{"formula": "CaSnO3", "sg": "R-3", "xc": "GLLB-SC", "electron band mass [m0]": 0.45}
{"formula": "NaBa2O6At", "sg": "Fm-3m, no. 225", "xc": "mBJ", "remark": "doubtful", "hole effective mass (harmonic mean over directions) [m0]": 2.273}
{"formula": "Zr3Pd2PtIn3", "sg": "P-62m, no. 189", "case": "cell parameters taken from Ti3Pd2PtIn3", "xc": "HISS", "remark": "doubtful", "density of electronic states g(E) within roughly 0.2 eV on either side of the Fermi level [states/eV per atom]": 0.491}
{"formula": "Ti5MoCu4", "sg": "P4/mmm, no. 123", "xc": "DFT (PBEsol)", "lowest zone-center optical phonon frequency (negative if imaginary) [cm⁻¹]": 61.81}
{"formula": "ordered Cd0.8Hg0.2S0.2Te0.8", "sg": "R3m, no. 160", "xc": "DFT (r2SCAN)", "bulk elastic modulus [GPa]": 43}
{"formula": "CsHgInCl6", "sg": "P312", "xc": "TPSSh", "volume per atom [Å3/atom]": 35.6}
{"formula": "MnFe3B4", "sg": "Pmm2, no. 25", "xc": "PET-OMat-S (machine-learned potential)", "G_VRH [GPa]": 155.1, "isotropic Young's modulus in the Voigt–Reuss–Hill (VRH) scheme [GPa]": 385.4, "polycrystalline Poisson's ratio ν (Hill average)": 0.242, "longitudinal wave speed c_L in a polycrystal [km s⁻¹]": 8.166, "aggregate shear-wave velocity V_S [km s⁻¹]": 4.763, "Debye temperature from elastic constants [K]": 784.3}
{"formula": "2H-tungsten(IV) selenide", "xc": "mTASK", "hole effective mass (harmonic mean over directions) [m0]": 0.803, "optical transition energy (median) [eV]": 4.770, "expt.": "WSe2 (monolayer, P63/mmc): hole mass = 0.45 m_e (monolayer, temperature dependence of Shubnikov-de Haas oscillation amplitude)"}
{"formula": "Co4PtNi3", "sg": "C2/m, no. 12", "case": "(100) plane strained biaxially by -1.5%", "xc": "DFT (r2SCAN)", "net magnetic moment μ [μ_B/atom]": 1.22}
{"formula": "O3-lithium nickel dioxide", "case": "pressurized to 8 GPa", "xc": "DFT (PBEsol)", "density of electronic states g(E) within roughly 0.2 eV on either side of the Fermi level [states/eV per atom]": 0.602, "average Fermi velocity [10⁵ m/s]": 1.691, "spin polarization near the Fermi level [%]": 99.91, "maximum local spin moment [Bohr magnetons]": 0.731}
{"formula": "Ta3Ru3AgAl", "sg": "Pmm2, no. 25", "xc": "DFT (PBEsol)", "Debye temperature from elastic constants [K]": 329.8}
{"formula": "NiSe2", "sg": "P63/mmc", "xc": "DFT-LDA", "remark": "doubtful: it includes the strain energy of another functional's geometry", "formation enthalpy [eV per atom]": -0.06, "expt.": "NiSe2 (Pa-3): formation enthalpy = -108.78 kJ/mol"}